First-principles data

vdW-DF-cx run on orthorhombic chromium arsenide finished: elastic stiffness constant C33 = 172 GPa, elastic stiffness constant C44 = 56.0 GPa, elastic stiffness constant C66 = 128 GPa
r2SCAN+rVV10 run on AlB2-type ScB2 [P6/mmm] finished: elastic stiffness constant C33 = 400 GPa, elastic stiffness constant C44 = 192 GPa, elastic stiffness constant C66 = 236 GPa
BLYP run on lithium fluoride (LiF) finished: elastic stiffness constant C33 = 102 GPa, elastic stiffness constant C44 = 60.7 GPa, elastic stiffness constant C66 = 60.7 GPa; vs lab value: C44 = 62.8 GPa (cubic, single crystal, 298 K)
optB86b-vdW run on ammonium chloride (NH4Cl) [P-43m] finished: elastic stiffness constant C33 = 47.8 GPa, elastic stiffness constant C44 = 15.2 GPa, elastic stiffness constant C66 = 15.2 GPa
PBE run on rock-salt KCl [Fm-3m] finished: elastic stiffness constant C33 = 36.5 GPa, elastic stiffness constant C44 = 6.6 GPa, elastic stiffness constant C66 = 6.6 GPa; vs lab value: C44 = 6.2 GPa (rock-salt, single crystal, 293 K)
B3LYP run on magnesite (MgCO3) [R-3c] finished: elastic stiffness constant C33 = 153 GPa, elastic stiffness constant C44 = 52.5 GPa, elastic stiffness constant C66 = 89.3 GPa; vs lab value: C33 = 153.7 GPa (Brillouin spectroscopy), C44 = 58.4 GPa (Brillouin scattering), C66 = 93 GPa (Brillouin scattering)
PBEsol run on NaCl-type cesium hydride finished: elastic stiffness constant C33 = 26.5 GPa, elastic stiffness constant C44 = 5.4 GPa, elastic stiffness constant C66 = 5.4 GPa
RPBE run on C15 yttrium dialuminide finished: elastic stiffness constant C33 = 165 GPa, elastic stiffness constant C44 = 54.0 GPa, elastic stiffness constant C66 = 54.0 GPa
PBE0 run on chalcopyrite AGSe finished: elastic stiffness constant C33 = 67.1 GPa, elastic stiffness constant C44 = 25.1 GPa, elastic stiffness constant C66 = 28.2 GPa; vs lab value: C33 = 70.7 GPa (inelastic neutron scattering), C44 = 21.2 GPa (inelastic neutron scattering), C66 = 24.7 GPa (inelastic neutron scattering)
r²SCAN run on cadmium antimonide (CdSb) [Pbca] finished: elastic stiffness constant C33 = 74.8 GPa, elastic stiffness constant C44 = 15.0 GPa, elastic stiffness constant C66 = 23.4 GPa
optB88-vdW run on perovskite NaOsO3 finished: elastic stiffness constant C33 = 253 GPa, elastic stiffness constant C44 = 65.9 GPa, elastic stiffness constant C66 = 72.4 GPa
PBE0 run on LiLuF4 [I41/a] finished: elastic stiffness constant C33 = 173 GPa, elastic stiffness constant C44 = 42.4 GPa, elastic stiffness constant C66 = 25.9 GPa
HSEsol run on hexagonal titanium diboride finished: elastic stiffness constant C33 = 510 GPa, elastic stiffness constant C44 = 292 GPa, elastic stiffness constant C66 = 326 GPa; vs lab value: C33 = 440 GPa (single crystal), C44 = 260 GPa (single crystal, dynamic resonance), C66 = 299 GPa (single crystal, 300 K, rectangular parallelepiped resonance)
vdW-DF-cx run on B31 nickel monosilicide finished: elastic stiffness constant C33 = 243 GPa, elastic stiffness constant C44 = 114 GPa, elastic stiffness constant C66 = 136 GPa
RPBE run on orthorhombic perovskite neodymium scandate finished: elastic stiffness constant C33 = 260 GPa, elastic stiffness constant C44 = 78.5 GPa, elastic stiffness constant C66 = 93.1 GPa
r²SCAN run on cadmium telluride (CdTe) finished: elastic stiffness constant C33 = 51.5 GPa, elastic stiffness constant C44 = 19.8 GPa, elastic stiffness constant C66 = 19.8 GPa; vs lab value: C44 = 19.9 GPa (cubic, single crystal)